HSE06+D3 run on AuGaO2 (gold gallium oxide) (space group #166) finished: calculated least direct gap = 2.75 eV, calculated band gap with spin-orbit coupling = 1.04 eV, density = 10.57 g/cm³, energy above competing phases = 51 meV/atom
HSE06 run on LaZnAsO (space group #166) finished: calculated least direct gap = 1.69 eV, calculated band gap with spin-orbit coupling = 1.59 eV, density = 6.28 g/cm³, energy above competing phases = 26 meV/atom; vs measured: LaZnAsO (phase not stated): band gap = 1.5 eV (approximate); LaZnAsO (tetragonal ZrCuSiAs-type, P4/nmm): band gap = 1.5 eV (quoted from earlier work)
HSE06 run on SiTeS (space group I212121) finished: calculated least direct gap = 1.82 eV, calculated band gap with spin-orbit coupling = 1.85 eV
HSE06 run on Y7ScO12 (space group R-3) finished: calculated least direct gap = 5.93 eV, density = 4.95 g/cm³, energy above competing phases = 3 meV/atom
HSE06 run on HfZr2N4 (hafnium zirconium nitride) (space group #63) finished: calculated least direct gap = 0.99 eV, calculated band gap with spin-orbit coupling = 0.75 eV, density = 8.21 g/cm³, energy above competing phases = 55 meV/atom
HSE06 run on brucite Mg(OH)2 (space group P-3m1) finished: calculated least direct gap = 6.33 eV
HSEsol run on Ti2GeO6 (space group I41/amd) finished: calculated least direct gap = 4.10 eV, density = 4.50 g/cm³, energy above competing phases = 44 meV/atom
HSE06 run on AgBi2TaTe2O10 (space group P-1) finished: calculated least direct gap = 3.25 eV, calculated band gap with spin-orbit coupling = 3.00 eV, density = 6.89 g/cm³, energy above competing phases = 112 meV/atom
HSE06 run on Sr3Sn2O7 (strontium tin oxide) (space group #63) finished: calculated least direct gap = 4.26 eV, calculated band gap with spin-orbit coupling = 4.14 eV, density = 5.99 g/cm³, energy above competing phases = 2 meV/atom
HSE06 run on CuNbWO6 (copper niobium tungsten oxide) (space group #146) finished: calculated least direct gap = 2.30 eV, density = 6.70 g/cm³, energy above competing phases = 68 meV/atom
r2SCAN run on LT-TiPtGe finished: calculated least direct gap = 1.98 eV
HSE06 run on MnGaO3 (manganese gallium oxide) (space group #73) finished: calculated least direct gap = 3.29 eV
HSE06 run on NaInSn3Se2S6 (space group #164) finished: calculated least direct gap = 2.03 eV
r2SCAN run on silver(II) fluoride (AgF2) (space group #36) finished: calculated least direct gap = 1.06 eV, calculated band gap with spin-orbit coupling = 0.71 eV; vs measured: AgF2 (alpha-AgF2, Pbca): band gap = 2.2 eV (ceramic, spectroscopic ellipsometry)
HSEsol run on (NH4)3MgZn4Ga2F15 (space group #5) finished: calculated least direct gap = 5.53 eV, calculated band gap with spin-orbit coupling = 5.46 eV, density = 3.82 g/cm³, energy above competing phases = 71 meV/atom
HSE06 run on GeSb(PO4)3 (space group #148) finished: calculated least direct gap = 5.42 eV
HSE06 run on BiRh3O6 (space group C2/m) finished: calculated least direct gap = 2.51 eV
HSE06 run on SrSiN2 (space group C2/c) finished: calculated least direct gap = 3.62 eV, calculated band gap with spin-orbit coupling = 3.62 eV; vs measured: SrSiN2 (P21/c): band gap = 4.2 eV (powder, diffuse reflectance), optical gap = 4.2 eV (roughly, at an unstated temperature)
HSE06 run on LaAcO3 (lanthanum actinium oxide) (space group #156) finished: calculated least direct gap = 5.39 eV
HSE06 run on Sr3Al2F12 (strontium aluminum fluoride) (space group #230) finished: calculated least direct gap = 9.52 eV
HSE06 run on HfO2 (space group Pbcn) finished: calculated least direct gap = 6.47 eV; vs measured: HfO2 (monoclinic, P21/c): smallest direct gap = 5.61 eV (powder, 300 K, diffuse reflectance)
HSE06 run on B2 thallium chloride finished: calculated least direct gap = 2.73 eV; vs measured: smallest direct gap = 3.41 eV (CsCl structure, 4.2 K, X6+ to X6-)
HSE06 run on Li3Cu(SO4)2·2H2O (space group #1) finished: calculated least direct gap = 4.39 eV
HSE06 run on alpha-yttrium disilicate finished: calculated least direct gap = 6.14 eV
HSE06 run on ordered Ga0.25Al0.75Sb (space group #215) finished: calculated least direct gap = 1.34 eV
HSE06 run on tungsten dinitride (WN2) (space group #181) finished: calculated least direct gap = 1.80 eV
HSE06 run on NaBiSiO5 (space group #15) finished: calculated least direct gap = 2.72 eV, calculated band gap with spin-orbit coupling = 2.76 eV
r2SCAN+U run on MgNiSiO4 (space group #91) finished: calculated least direct gap = 4.15 eV
HSE06 run on wolframite-type indium vanadate (space group #13) finished: calculated least direct gap = 3.04 eV, calculated band gap with spin-orbit coupling = 3.04 eV
HSE06 run on Sn5O6 (tin oxide) (space group #13) finished: calculated least direct gap = 1.17 eV
HSE06 run on KInO2 (potassium indium oxide) (space group #194) finished: calculated least direct gap = 3.81 eV, calculated band gap with spin-orbit coupling = 3.72 eV
r2SCAN run on ReSbO5 (space group #82) finished: calculated least direct gap = 3.49 eV